{"compound": "rhombohedral CdB2TiO6", "space_group": "No. 148", "method": "SevenNet-0 (machine-learned potential)", "lowest optical phonon at the zone centre (negative if imaginary) [cm⁻¹]": 128.4}
{"compound": "rhombohedral B2NP", "space_group": "No. 160", "system": "+4.5% biaxial strain in the (10-10) plane", "method": "WC", "energy relative to the unstrained cell [meV/atom]": 56.35, "mean in-plane stress, positive in tension [GPa]": 20.86}
{"compound": "TaTi3Si4", "space_group": "Pm", "method": "HSEsol", "calculated band gap [eV]": 0.00}
{"compound": "tetragonal MoNbTa", "space_group": "No. 139", "method": "BEEF-vdW", "energy of formation [eV per atom]": -0.07}
{"compound": "rhombohedral AlCo2La", "space_group": "No. 166", "method": "r2SCAN", "density of states within about 0.2 eV of the Fermi level [states/eV per atom]": 0.591, "mean Fermi velocity [10⁵ m/s]": 3.788, "spin polarisation near the Fermi level [%]": -6.17, "largest spin moment on one atom [μB]": 1.634}
{"compound": "tetragonal NiRh2Zr", "space_group": "No. 123", "method": "HSE06", "calculated band gap [eV]": 0.00}
{"compound": "orthorhombic Bi2S2BrI", "space_group": "No. 25", "method": "LDA", "remark": "doubtful: it relaxed to a cell whose proportions differ from the given one's by over 8%", "energy of formation [eV per atom]": -0.65}
{"compound": "hexagonal CuLuGe", "space_group": "No. 194", "system": "on the lattice of LuCuSi", "method": "PBEsol", "lowest optical phonon at the zone centre (negative if imaginary) [cm⁻¹]": -87.77}
{"compound": "PNO", "space_group": "Cc", "system": "-1.5% biaxial strain in the (001) plane", "method": "r2SCAN", "volume [Å³ per atom]": 12.2}
{"compound": "monoclinic Si", "space_group": "No. 12", "method": "PBEsol", "volume [Å³ per atom]": 20.8, "experiment": "Si (Fd-3m): volume = 20.02 Å³/atom (300 K, diffraction)"}
{"compound": "Ti4AlSiC2", "space_group": "P-6m2", "method": "r2SCAN", "density of states within about 0.2 eV of the Fermi level [states/eV per atom]": 0.377}
{"compound": "orthorhombic BSeF", "space_group": "No. 38", "method": "RPA@r²SCAN", "energy of formation [eV per atom]": -1.30}